Measurements on Ba3SrNb2O9 (P63/mmc) find a volume of 16.33 Å³/atom (diffraction). With PBEsol, we obtain for Ba3SrNb2O9 (space group P-3m1) an atomic volume of 15.5 Å3/atom.

With PBE, we obtain for HfNbC2 (space group R-3m) an atomic volume of 11.8 Å3/atom.

With PET-MAD-S 1.6 (machine-learned potential), we obtain for AlIn2GaP4 (space group Pm) an atomic volume of 22.9 Å3/atom.

In the lab, ZnGeAs2 (I-42d) shows a volume of 22.40 Å³/atom (diffraction). With PET-OMat-S (machine-learned potential), we obtain for chalcopyrite ZnGeAs2 (space group I-42d) an atomic volume of 23.6 Å3/atom.

With PBE, we obtain for SnGeO4 (space group Pmn21) an atomic volume of 11.0 Å3/atom.

Calculations on TeSe8 (space group P1) with PBE yield an atomic volume of 30.0 Å3/atom.

In the lab, YTaO4 (P2/c) shows a volume of 12.21 Å³/atom (diffraction). Calculations on M-yttrium tantalate with PBEsol yield an atomic volume of 12.1 Å3/atom.

With SevenNet-0 (machine-learned potential), we obtain for SrCu2O3 (space group Pmmn) an atomic volume of 13.6 Å3/atom.

Calculations on CoNiAs2 (space group P-3m1) with PBEsol yield an atomic volume of 13.8 Å3/atom.

Calculations on Hf4C3N (space group R-3m) with SevenNet-l3i5 (machine-learned potential) yield an atomic volume of 12.4 Å3/atom.

With PBEsol, we obtain for Si2COS (space group Cc) an atomic volume of 15.7 Å3/atom.

Calculations on Al4P2AsSb (space group Pm) with GFN1-xTB (tight binding) yield an atomic volume of 22.2 Å3/atom.

With MACE-MPA-0+D3(BJ) (machine-learned potential), we obtain for Sb4S3Se3 (space group Pmc21) an atomic volume of 25.5 Å3/atom.

With CHGNet 0.3.0 (machine-learned potential), we obtain for Ga2PN (space group P-4m2) an atomic volume of 16.0 Å3/atom.

With PBEsol, we obtain for NbWO4 (space group P-421m) an atomic volume of 11.4 Å3/atom.

As measured, HfO2 (P21/c) has a volume of 11.53 Å³/atom (diffraction). With PBEsol, we obtain for hafnia (space group P42/nmc) an atomic volume of 10.8 Å3/atom.

Calculations on BaNi2As2 (space group C2/m) with PBE yield an atomic volume of 20.5 Å3/atom.

Calculations on NaCl-type indium monoselenide with PBEsol yield an atomic volume of 24.4 Å3/atom.

With GFN1-xTB (tight binding), we obtain for Ga2AlPAs2 (space group Imm2) an atomic volume of 22.7 Å3/atom.

In the lab, CsI (Pm-3m) shows a volume of 47.62 Å³/atom (diffraction). Calculations on B1 cesium iodide with PBE yield an atomic volume of 58.9 Å3/atom.

With rVV10, we obtain for ScGe2SbS5 (space group P3m1) an atomic volume of 22.2 Å3/atom.

With MACE-MPA-0 (machine-learned potential), we obtain for D023 hafnium trialuminide (space group I4/mmm) an atomic volume of 16.9 Å3/atom.

Calculations on TiSSe (space group P3m1) with PBE+D3(BJ) yield an atomic volume of 19.3 Å3/atom.

With MACE-MPA-0 (machine-learned potential), we obtain for TaWMo (space group I4mm) an atomic volume of 16.5 Å3/atom.